Simulation summary

compound, symmetry, system, method, remark, result, measured
ZrPdAg, P63/mmc, -, SOGGA, -, electronic DOS in a window of about ±0.2 eV centered on the Fermi energy 0.704 states/eV per atom, -
Ti2MoNi, P4/mmm, "(110) surface, 4.4 Å film", HSE06 hybrid DFT, doubtful: it includes the strain energy of another functional's geometry, surface formation energy 2.23 J/m^2, -
Ba9In4N, P-1, "neutral Ba vacancy (3-fold site), 28-atom cell", HSE06 hybrid DFT, -, electronic DOS in a window of about ±0.4 eV centered on the Fermi energy 0.888 states/eV per atom, -
Ti4VN4, I4/m, -, PBEsol+DMFT, -, calculated band gap E_g 0.00 eV, -
gold (Au), Im-3m, "substitutional calcium (Ca_Au), on 1 of 32 sublattice sites", r2SCAN+SOC, -, ΔE_sub -2.01 eV, -
Rh7Co, Fm-3m, -, DFT-LDA, not the ground state, electronic DOS in a window of about ±0.4 eV centered on the Fermi energy 1.473 states/eV per atom; spin polarization near the Fermi level 1.92 %; maximum spin magnetic moment on a single atom 1.544 μ_B, -
K2TlPO4, Imm2, "(100) surface, 8.5 Å film", DFT (PBEsol), -, EA 2.90 eV, -
V15Pt, Pm-3m, "neutral vacant vanadium site (Va_V) (site 1 of 4), 32-atom supercell, V-rich conditions", r2SCAN meta-GGA, -, ΔE_f 2.84 eV, -
La8SnSb3Te4, R-3m, "neutral La vacancy (next to 3 Sb and 3 Te), 32-atom cell, from the pure elements", r2SCAN+D3(BJ)-ATM, -, ΔE_f 3.28 eV, -
(0001)-oriented Mo2Cr surface, P-3m1, 10.6 Å slab, r2SCAN meta-GGA, -, electronic DOS in a window of about ±0.2 eV centered on the Fermi energy 0.663 states/eV per atom, -
FrHPo, Amm2, -, DFT (PBEsol), -, G_VRH 6.98 GPa; E_Hill 18.09 GPa; VRH Poisson's ratio 0.296; polycrystalline longitudinal elastic wave velocity v_l 1.931 km/s; polycrystalline shear wave velocity 1.038 km/s; Debye temperature (elastic) 103.5 K, -
MgHfRh4Zn2, P4/mmm, "neutral vacant zinc site (Va_Zn) (site 2 of 2), 32-atom supercell", r2SCAN meta-GGA, -, average outward displacement of the defect's nearest neighbors 0.008 angstrom; largest host-atom relaxation distance 0.034 angstrom, -
indium sesquioxide (In2O3), C2/m, "(001) slab, 19.8 Å slab", r2SCAN meta-GGA, -, calculated band gap E_g 1.35 eV, bulk In2O3 (Ia-3): band gap = 2.7 eV
ZrNb2VN4, Pmm2, -, HSE12s, -, electronic DOS in a window of about ±0.4 eV centered on the Fermi energy 0.289 states/eV per atom, -
ruthenium monoboride (RuB), P-6m2, "substitutional bismuth impurity at the ruthenium site (Bi_Ru), on 1 of 18 sublattice sites", HSE06 hybrid DFT, -, ΔE_sub 6.97 eV, -
Mg12AuIn3, P4/mmm, "neutral In vacancy (site 2 of 2), 32-atom cell", r2SCAN meta-GGA, -, average outward displacement of the defect's nearest neighbors 0.005 angstrom; largest host-atom relaxation distance 0.100 angstrom, -
KScRu2O6, Imm2, -, HSE06 hybrid DFT, doubtful: it includes the strain energy of another functional's geometry, formation enthalpy -1.63 eV/atom, -
TaNbMoRh, F-43m, "neutral molybdenum-on-tantalum antisite defect (Mo_Ta), 32-atom supercell", r2SCAN meta-GGA, -, electronic DOS in a window of about ±0.4 eV centered on the Fermi energy 0.824 states/eV per atom, -
(100)-oriented Ag2AlBO4 surface, I-4, 9.6 Å slab, HSE06 hybrid DFT, -, ionization potential (IP) 5.92 eV, -
rhombohedral barium titanium oxide, -, "substitutional cobalt impurity at the titanium site (Co_Ti), on 1 of 9 sublattice sites", HISS, -, calculated HOMO-LUMO gap 2.572 eV; total spin moment per cell 5 μ_B; maximum spin magnetic moment on a single atom 3.308 μ_B, -
(001)-oriented LaIr4B4 surface, P42/n, 5.9 Å slab, r2SCAN+SOC, -, WF 4.29 eV, -
Ba3ScSn2O9, P-3m1, -, r2SCAN meta-GGA, -, electronic DOS in a window of about ±0.4 eV centered on the Fermi energy 0.615 states/eV per atom, -
HfZrMoZn, P4mm, "neutral Zn vacancy, 32-atom cell", r2SCAN+SOC, -, electronic DOS in a window of about ±0.4 eV centered on the Fermi energy 0.824 states/eV per atom, -
wurtz-stannite Ag2CdSiS4, -, "substitutional cobalt impurity at the cadmium site (Co_Cd), on 1 of 4 sublattice sites", r2SCAN meta-GGA, -, calculated largest energy gap near the Fermi level 1.090 eV; calculated HOMO-LUMO gap 1.090 eV, "undoped Ag2CdSiS4 (Pmn21): band gap = 2.56 eV (powder, diffuse reflectance)"